CrRuPd$_6$ intermetallic (P4/mmm, #123) by PET-OMat-S (machine-learned potential) => volume 15 Å³ per atom
CoNiMn$_2$ intermetallic (P-6m2, #187) by HSE06 (remark: doubtful: the run may have ended in a false, metastable or unconverged electronic or spin state) => volume 10 Å³ per atom
GaInMgO$_6$Si (R3, #146) by MACE-MPA-0 (machine-learned potential) => lowest optical phonon at the zone centre (negative if imaginary) 159.3 cm⁻¹
Lu$_2$O$_2$Sb (I4/mmm, #139) by HSE06 => volume 19 Å³ per atom
Ni2RhAl5 (Imm2) by AM05 => calculated band gap 0.0 eV
Al$_2$GaIn$_3$N$_5$P (Cm, #8) by PET-OMat-S (machine-learned potential) => lowest optical phonon at the zone centre (negative if imaginary) 54.34 cm⁻¹
S$_2$TeZr (Pm, #6) by MACE-MPA-0 (machine-learned potential) (remark: doubtful: it includes the strain energy of another functional's geometry) => formation energy -1.0 eV per atom
Hf4TiS5Se5 (P3m1), -1% biaxial strain in the (0001) plane by r2SCAN+D3(BJ) => lattice constant a 3.617 Å, lattice constant c 30.18 Å, density 6.396 g/cm³, mean distance to the nearest neighbour 2.560 Å, shortest distance from Se to its first shell of neighbours 2.592 Å, longest distance from Se to its first shell of neighbours 2.652 Å
At$_6$K$_2$Te (I4/m, #87) by PET-MAD-S 1.6 (machine-learned potential) => volume 48 Å³ per atom
niobium vanadium carbide (NbV$_2$C) (Cmcm, #63) by PBEsol+DMFT => largest lasting moment of a d shell in the paramagnet 0.094 μB, largest instantaneous moment of a d shell 1.786 μB, mass enhancement of the quasiparticles 1.189
Fe2NiPd (P4/mmm) by r2SCAN => bulk modulus 182 GPa
Fe5GaPb2 (I4/mmm) by PBEsol => density 10.83 g/cm³, mean distance to the nearest neighbour 2.730 Å, lattice constant a 5.554 Å, lattice constant c 7.588 Å, mean distance from the Pb site to its 8 nearest neighbours 2.730 Å
C$_4$H$_2$N$_2$Te$_4$ (P2$_1$/c, #14), at 4.5 GPa by rVV10 => volume 16 Å³ per atom
Rh3Cu7 (Cm) by PBEsol => density of states within about 0.2 eV of the Fermi level 0.815 states/eV per atom
PtNi (R-3m), spins alternating (0001) planes by r2SCAN => density of states within about 0.4 eV of the Fermi level 1.140 states/eV per atom, largest spin moment on one atom 0.873 μB; vs experimental value: Ni0.5Pt0.5 (alloy, Fm-3m): ordered moment 0.28 μB (for Ni, magnetic diffuse neutron scattering)
indium sulfide (InS) (Pnnm, #58), +4.5% shear strain between [010] and [001] by r2SCAN => mean distance to the nearest neighbour 2.526 Å, shortest distance from In to its first shell of neighbours 2.526 Å, longest distance from In to its first shell of neighbours 2.803 Å
LiZrPtGa intermetallic (F-43m, #216) by PBEsol => bulk modulus 143 GPa
Ta$_2$W$_3$Mo$_2$ intermetallic (R-3m, #166) by HSE06 => elastic constant C33 386.1 GPa, elastic constant C44 148.3 GPa, Poisson's ratio (Hill average) 0.307, longitudinal speed of sound in a polycrystal 5.286 km/s, transverse speed of sound in a polycrystal 2.792 km/s, elastic Debye temperature 367.3 K
NbFeIrNi (Pmmm), -3% biaxial strain in the (001) plane by SCAN+rVV10 => density of states within about 0.2 eV of the Fermi level 0.429 states/eV per atom, mean Fermi velocity 4.637 10⁵ m/s, spin polarisation near the Fermi level -51.74 %, largest spin moment on one atom 2.072 μB
magnesium lithium lead sulfide (MgLi$_2$PbS$_4$) (I-42m, #121) by PBEsol => hole mass (harmonic mean over directions) 0.613 m_e, shear modulus (Hill average) 14.49 GPa, Young's modulus (Hill average) 38.65 GPa, elastic constant C11 52.44 GPa, elastic constant C12 38.90 GPa
orthorhombic CuO$_2$Sr, -2% uniaxial strain along [010] by LDA => magnetic moment 0.0 μB per atom
C$_6$H$_6$IP (P2$_1$/m, #11) by r2SCAN-L => hole mass (harmonic mean over directions) 3.515 m_e
Ru6Ge2Si (P-62m) by PBEsol (remark: without LO-TO splitting) => highest zone-center phonon 353 cm⁻¹
GeNi$_2$Si$_4$V$_3$ (Amm2, #38) by r2SCAN => density of states within about 0.2 eV of the Fermi level 0.586 states/eV per atom